Simulation summary

LuTaO4 (lutetium orthotantalate) in P-4m2 (under an applied pressure of 4 GPa) was studied in GW (G₀W₀@PBE) (remark: doubtful: the step to a band edge, which was taken from another method's bands, may not hold here), where its computed band gap equals 2.17 eV. As measured, InP (F-43m) has a band gap of 1.29 eV (298 K). Within PW91, rock-salt indium(III) phosphide is found to have a computed band gap of 0.00 eV. An ultrathin sheet of PtSe4Sn (ε_biax = -1% in plane) was studied in LDA, where its computed band gap equals 0.69 eV. SnGe7Si4 in P3m1 (+1% biaxial strain in the (0001) plane) was studied in r2SCAN+rVV10, where its computed band gap equals 0.00 eV. Al2LaLuO6 in I-42m (+1% [110] uniaxial strain) was studied in GGA-PBE, where its computed band gap equals 3.91 eV. Experiment gives Si (phase not stated) a band gap of 1.12 eV (298 K, indirect, bulk). Within B3LYP, Si (elemental silicon) in C2/m is found to have a computed band gap of 1.43 eV. Within HSE, CaO6Ru2Sr in I-42m is found to have a computed band gap of 0.00 eV. Within HSE, Ge2HfO8Zr in Amm2 is found to have a computed band gap of 2.57 eV. Within GGA-PBE, Te4Ti5 in I4/m (under an applied pressure of 2 GPa) is found to have a computed band gap of 0.00 eV. CeLaSb2Te2 in P4mm was studied in PBE+D3, where its computed band gap equals 0.00 eV. When MoSSe (Janus 1H monolayer, P3m1) is measured, the optical gap is 1.75 eV (monolayer, 77 K, photoluminescence). Within GLLB-SC, MoSSe in P-3m1 (under biaxial strain of -3% in the (0001) plane) is found to have a computed band gap of 1.03 eV. CsPbCl3 (cesium lead trichloride) in Pm-3m (at the lattice parameters of CsHgCl3) was studied in PBE+D3, where its computed band gap equals 1.23 eV. Hf2KLaO6 in P4/mmm was studied in PBE0@PBE, where its computed band gap equals 5.95 eV. Within HSE06@PBE, Li2O6SbTa in R-3 is found to have a computed band gap of 4.73 eV. Within r²SCAN, In3NAsSb in P3m1 is found to have a computed band gap of 0.00 eV. CsKH6PbO6 in R3 was studied in GGA-PBE, where its computed band gap equals 2.05 eV. N5Ta4V in P-6m2 was studied in GGA-PBEsol, where its computed band gap equals 0.00 eV. As2GaAlN4 in P3m1 was studied in WC (remark: doubtful: the gap is so narrow that the bands may be crossed or inverted), where its computed band gap equals 0.09 eV. In the lab, GeTe (R3m) shows a band gap of 0.6 eV (distorted rock salt). Within r2SCAN+rVV10, rhombohedral germanium monotelluride is found to have a computed band gap of 0.53 eV. Within GGA-PBE, AsIn4P2Sb in R3m (ε_biax = +1.6% in the (0001) plane, all other strains zero) is found to have a computed band gap of 0.00 eV. Within r2SCAN+rVV10, ordered W0.25Mo0.75Te2 in Pm (under biaxial strain of +2% in the (001) plane) is found to have a computed band gap of 0.00 eV. Within HSEsol, Cu3SSe2 in P3m1 is found to have a computed band gap of 0.00 eV. Within GGA-PBEsol, BiO3Ru in R3c (+0.75% [0001] uniaxial strain) is found to have a computed band gap of 0.00 eV. Experimentally, Cd0.5Zn0.5S0.5Se0.5 (wurtzite, P63mc) has a band gap of 2.45 eV (film, 300 K, optical transmission). CdZnSSe in Pmc21 (+2.4% uniaxial strain along [010]) was studied in RPBE, where its computed band gap equals 1.15 eV.